Calculated properties

We ran Boltzmann equation in r2SCAN on HfGeO4 (Cmmm) (temperature: 300, grain: 20) and found that its average κ_L at 300 K (BTE, r2SCAN) is 20.88 W/m·K, its lowest principal lattice thermal conductivity at 300 K from the phonon Boltzmann equation with r2SCAN force constants is 16.80 W/m·K, its highest-to-lowest directional ratio of lattice thermal conductivity κ_l at 300 K obtained by solving the BTE with r2SCAN force constants is 1.49, its r2SCAN Boltzmann-equation mean phonon linewidth relative to frequency at 300 K is 1.90 %, its wave-like tunneling fraction of the lattice thermal conductivity at 300 K from the Boltzmann transport equation with r2SCAN is 2.00 % and its average lattice thermal conductivity at 300 K for a grain size of 20 nm (r2SCAN) is 7.4 W/m·K.
When SrPb4Se5 (I4/m) (temperature: 300) is calculated with Boltzmann equation in r2SCAN+rVV10, the average κ_L at 300 K (BTE, r2SCAN) is 1.27 W/m·K, the lowest principal lattice thermal conductivity at 300 K from the phonon Boltzmann equation with r2SCAN force constants is 1.19 W/m·K, the highest-to-lowest directional ratio of lattice thermal conductivity κ_l at 300 K obtained by solving the BTE with r2SCAN force constants is 1.19, the r2SCAN Boltzmann-equation mean phonon linewidth relative to frequency at 300 K is 7.24 % and the wave-like tunneling fraction of the lattice thermal conductivity at 300 K from the Boltzmann transport equation with r2SCAN is 21.59 %.
We ran Boltzmann equation in r2SCAN on LaSiN2H (Pca21) (temperature: 300) and found that its average κ_L at 300 K (BTE, r2SCAN) is 15.52 W/m·K, its lowest principal lattice thermal conductivity at 300 K from the phonon Boltzmann equation with r2SCAN force constants is 10.46 W/m·K, its highest-to-lowest directional ratio of lattice thermal conductivity κ_l at 300 K obtained by solving the BTE with r2SCAN force constants is 1.89, its r2SCAN Boltzmann-equation mean phonon linewidth relative to frequency at 300 K is 1.07 % and its wave-like tunneling fraction of the lattice thermal conductivity at 300 K from the Boltzmann transport equation with r2SCAN is 1.60 %.
We ran Boltzmann equation in r2SCAN on ZnSi3ON4 (Cc) (temperature: 300, grain: 20) and found that its average κ_L at 300 K (BTE, r2SCAN) is 18.97 W/m·K, its lowest principal lattice thermal conductivity at 300 K from the phonon Boltzmann equation with r2SCAN force constants is 16.14 W/m·K, its highest-to-lowest directional ratio of lattice thermal conductivity κ_l at 300 K obtained by solving the BTE with r2SCAN force constants is 1.46, its r2SCAN Boltzmann-equation mean phonon linewidth relative to frequency at 300 K is 1.32 %, its wave-like tunneling fraction of the lattice thermal conductivity at 300 K from the Boltzmann transport equation with r2SCAN is 1.13 % and its average lattice thermal conductivity at 300 K for a grain size of 20 nm (r2SCAN) is 5.3 W/m·K.
We ran Boltzmann equation in r2SCAN+rVV10 on WMoO2S2 (Pmc21) (temperature: 300) and found that its average κ_L at 300 K (BTE, r2SCAN) is 62.83 W/m·K, its minimum over directions of the lattice thermal conductivity (LTC) at 300 K using r²SCAN with a dispersion correction is 4.69 W/m·K, its highest-to-lowest directional ratio of lattice thermal conductivity κ_l at 300 K obtained by solving the BTE with r2SCAN force constants is 23.45, its mean fractional phonon linewidth ⟨Γ/ω⟩ at T = 300 K from vdW-corrected r²SCAN is 0.3 % and its wave-like tunneling fraction of the lattice thermal conductivity at 300 K from the Boltzmann transport equation with r2SCAN is 0.00 %.
Experiment gives BN (F-43m) a thermal conductivity of 7.4 W/(cm K) (zincblende). We ran Boltzmann equation in r2SCAN on boron nitride (BN) (F-43m) (temperature: 300, grain: 20) and found that its average κ_L at 300 K (BTE, r2SCAN) is 849.69 W/m·K, its lowest principal lattice thermal conductivity at 300 K from the phonon Boltzmann equation with r2SCAN force constants is 849.69 W/m·K, its highest-to-lowest directional ratio of lattice thermal conductivity κ_l at 300 K obtained by solving the BTE with r2SCAN force constants is 1.00, its r2SCAN Boltzmann-equation mean phonon linewidth relative to frequency at 300 K is 0.00 %, its wave-like tunneling fraction of the lattice thermal conductivity at 300 K from the Boltzmann transport equation with r2SCAN is 0.00 % and its average lattice thermal conductivity at 300 K for a grain size of 20 nm (r2SCAN) is 68.3 W/m·K.
As measured, MoTe2 (P63/mmc) has a thermal conductivity of 2.5 W/(m K) (single crystal, along c, 300 K, TDTR). We ran Boltzmann equation in r2SCAN+rVV10 on MoTe2 (R-3m) (temperature: 300) and found that its average κ_L at 300 K (BTE, r2SCAN) is 17.77 W/m·K, its lowest principal lattice thermal conductivity at 300 K from the phonon Boltzmann equation with r2SCAN force constants is 1.20 W/m·K, its highest-to-lowest directional ratio of lattice thermal conductivity κ_l at 300 K obtained by solving the BTE with r2SCAN force constants is 21.71, its r2SCAN Boltzmann-equation mean phonon linewidth relative to frequency at 300 K is 0.40 % and its wave-like tunneling fraction of the lattice thermal conductivity at 300 K from the Boltzmann transport equation with r2SCAN is 0.16 %.
When Cs2PdC2 (P-3m1) (temperature: 300) is calculated with Boltzmann equation in r2SCAN, the average κ_L at 300 K (BTE, r2SCAN) is 4.56 W/m·K, the lowest principal lattice thermal conductivity at 300 K from the phonon Boltzmann equation with r2SCAN force constants is 1.13 W/m·K, the highest-to-lowest directional ratio of lattice thermal conductivity κ_l at 300 K obtained by solving the BTE with r2SCAN force constants is 10.13 and the mode-averaged phonon linewidth normalized by frequency at 300 K with the r2SCAN meta-GGA is 3.9 %.
We ran Boltzmann equation in r2SCAN on Sr2LaAlO5 (P21/c) (temperature: 300) and found that its average κ_L at 300 K (BTE, r2SCAN) is 2.00 W/m·K, its lowest principal lattice thermal conductivity at 300 K from the phonon Boltzmann equation with r2SCAN force constants is 1.79 W/m·K, its highest-to-lowest directional ratio of lattice thermal conductivity κ_l at 300 K obtained by solving the BTE with r2SCAN force constants is 1.29, its mode-averaged phonon linewidth normalized by frequency at 300 K with the r2SCAN meta-GGA is 3.5 % and its r2SCAN coherence fraction κ_C/(κ_P + κ_C) at 300 K is 28 %.
When CuAu2TaTe4 (P-42m) (temperature: 300) is calculated with Boltzmann equation in r2SCAN, the average κ_L at 300 K (BTE, r2SCAN) is 2.21 W/m·K, the lowest principal lattice thermal conductivity at 300 K from the phonon Boltzmann equation with r2SCAN force constants is 2.15 W/m·K, the highest-to-lowest directional ratio of lattice thermal conductivity κ_l at 300 K obtained by solving the BTE with r2SCAN force constants is 1.08, the r2SCAN Boltzmann-equation mean phonon linewidth relative to frequency at 300 K is 2.75 % and the wave-like tunneling fraction of the lattice thermal conductivity at 300 K from the Boltzmann transport equation with r2SCAN is 1.60 %.
When AgAu3O6 (P1) (temperature: 300) is calculated with Boltzmann equation in r2SCAN, the average κ_L at 300 K (BTE, r2SCAN) is 29.88 W/m·K, the lowest principal lattice thermal conductivity at 300 K from the phonon Boltzmann equation with r2SCAN force constants is 14.66 W/m·K, the highest-to-lowest directional ratio of lattice thermal conductivity κ_l at 300 K obtained by solving the BTE with r2SCAN force constants is 2.80, the r2SCAN Boltzmann-equation mean phonon linewidth relative to frequency at 300 K is 0.59 % and the wave-like tunneling fraction of the lattice thermal conductivity at 300 K from the Boltzmann transport equation with r2SCAN is 0.22 %.
When Te5S (C2) (temperature: 300) is calculated with Boltzmann equation in r2SCAN+rVV10 (remark: relaxed again to a b axis 7% shorter than its try's), the average κ_L at 300 K (BTE, r2SCAN) is 1.40 W/m·K, the lowest principal lattice thermal conductivity at 300 K from the phonon Boltzmann equation with r2SCAN force constants is 0.94 W/m·K, the highest-to-lowest directional ratio of lattice thermal conductivity κ_l at 300 K obtained by solving the BTE with r2SCAN force constants is 2.15, the r2SCAN Boltzmann-equation mean phonon linewidth relative to frequency at 300 K is 2.39 % and the wave-like tunneling fraction of the lattice thermal conductivity at 300 K from the Boltzmann transport equation with r2SCAN is 4.70 %.